{"formula": "Ba2BN2F", "sg": "Pnma, No. 62", "xc": "hybrid DFT (HSE06)", "theoretical VBM–CBM gap [eV]": 3.69}
{"formula": "CuBeAlSi2S7", "sg": "P31, No. 144", "xc": "hybrid DFT (HSE06)", "theoretical VBM–CBM gap [eV]": 2.93}
{"formula": "Be2TeSe", "sg": "I-42d", "xc": "DD-r2SCANH with spin-orbit coupling", "theoretical VBM–CBM gap [eV]": 3.19}
{"formula": "Ta6C5", "sg": "C2/m", "xc": "DFT (r2SCAN)", "theoretical VBM–CBM gap [eV]": 0.00}
{"formula": "NiCuAl3", "sg": "P3m1", "xc": "DFT (r2SCAN)", "theoretical VBM–CBM gap [eV]": 0.00}
{"formula": "C", "sg": "Fd-3m, No. 227", "xc": "hybrid DFT (HSE06)", "theoretical VBM–CBM gap [eV]": 5.30, "measured": "band gap 5.48 eV (diamond, CVD)"}
{"formula": "PbGe2O6", "sg": "P-31m, No. 162", "xc": "DFT (r2SCAN)", "theoretical VBM–CBM gap [eV]": 0.60}
{"formula": "bismuth magnesium indium oxide BiMg2InO6", "sg": "R3, No. 146", "xc": "hybrid DFT (HSE06)", "theoretical VBM–CBM gap [eV]": 2.60}
{"formula": "HfMoB2", "sg": "Amm2", "xc": "DFT (r2SCAN)", "theoretical VBM–CBM gap [eV]": 0.00}
{"formula": "CoNi2Be3 intermetallic", "sg": "P4/mmm, No. 123", "xc": "DFT (r2SCAN)", "theoretical VBM–CBM gap [eV]": 0.00}
{"formula": "bismuth scandium hafnium oxide BiScHf2O8", "sg": "P2, No. 3", "xc": "DFT (PBEsol)", "theoretical VBM–CBM gap [eV]": 1.79}
{"formula": "BeZnGa4SnGeP8", "sg": "P-42m, No. 111", "xc": "DD-r2SCANH with spin-orbit coupling", "theoretical VBM–CBM gap [eV]": 1.52}
{"formula": "calcium lead titanium oxide Ca2PbTiO6", "sg": "P21/c, No. 14", "xc": "DD-r2SCANH with spin-orbit coupling", "theoretical VBM–CBM gap [eV]": 3.78}
{"formula": "orthorhombic SrPbO3", "sg": "Pnma, No. 62", "xc": "hybrid DFT (HSE06)", "theoretical VBM–CBM gap [eV]": 1.38, "measured": "band gap 1.76 eV (optical)"}
{"formula": "Cd3TeS2", "sg": "Fdd2, No. 43", "xc": "hybrid DFT (HSE06)", "theoretical VBM–CBM gap [eV]": 1.67}
{"formula": "weberite-type Y3TaO7", "sg": "C2221, No. 20", "xc": "DD-RSH-CAM with spin-orbit coupling", "theoretical VBM–CBM gap [eV]": 6.46}